Y4PdCu2Zn intermetallic (space group R-3m, #166) | DFT-r2SCAN | unit cell dimension a: 4.945 Å | unit-cell edge length c: 24.25 Å | mass per unit volume: 6.348 g/cm^3 | mean distance to the closest neighbouring atom: 2.992 Å
Mn3NiAl4 (space group Fmmm) | PET-OMat-S (machine-learned potential) | formation energy per atom: -0.36 eV atom⁻¹
cesium magnesium zinc arsenide CsMgZn3As3 (space group Pmm2, #25), at the lattice parameters of CsCdZn3As3 | DFT (LDA) | theoretical electronic band gap: 0.26 eV
Al4BNP4 (space group R3m, #160) | DFT-r2SCAN | theoretical direct gap Eg,dir: 0.937 eV
Ba3In2O6 (space group I4/mmm) | SCAN0 | onset energy of strong light absorption (abs. coeff. 10/μm): 3.857 eV | refractive index n (λ = 589 nm): 1.945 | imaginary part of the refractive index at 589 nm: 0.000 | refractive index n (λ = 193 nm): 2.186 | imaginary part of the refractive index at 193 nm: 0.371
TaNiGa intermetallic (space group F-43m, #216) | SevenNet-l3i5 (machine-learned potential) | formation energy per atom: -0.26 eV atom⁻¹
chalcopyrite AgAlSe2 (space group I-42d) | DFT-r2SCAN | directionally averaged hole effective mass (harmonic mean): 0.517 m0 | polycrystalline shear modulus in the Voigt-Reuss-Hill approximation: 17.72 GPa | polycrystalline Young's modulus (Hill): 48.36 GPa | elastic stiffness constant C11: 78.78 GPa | elastic stiffness constant C12: 51.22 GPa
In3AlP2Bi2 (space group P1, #1) | rSCAN | density of states within about 0.4 eV of the Fermi energy: 0.067 states/eV per atom
Be2Si2P3Bi (space group C2, #5) | DFT-r2SCAN | Bi-site bond length averaged over the 4 nearest neighbours: 2.521 Å
Ir2CoZn intermetallic (space group C2/m, #12), magnetic moments in a 120° spiral | DFT-PBEsol | density of states within about 0.4 eV of the Fermi energy: 1.240 states/eV per atom | largest on-site spin moment: 0.837 Bohr magnetons
SrTiP2O8 (space group C2/c) | DFT-r2SCAN | unit cell dimension a: 16.51 Å | length of lattice vector b: 5.184 Å | unit-cell edge length c: 8.151 Å | mass per unit volume: 3.467 g/cm^3 | mean distance to the closest neighbouring atom: 1.650 Å | angle β between the conventional lattice vectors a and c: 116.7 ° [experiment: a = 16.462, b = 5.172, c = 8.119 Å (single crystal, single-crystal X-ray diffraction, on the paper's own axes), density = 3.492 g/cm³ (single crystal, 298 K, X-ray density, single-crystal X-ray diffraction)]
hafnium tin oxide HfSn3O8 (space group P2, #3) | PBE0@PBE | theoretical direct gap Eg,dir: 4.876 eV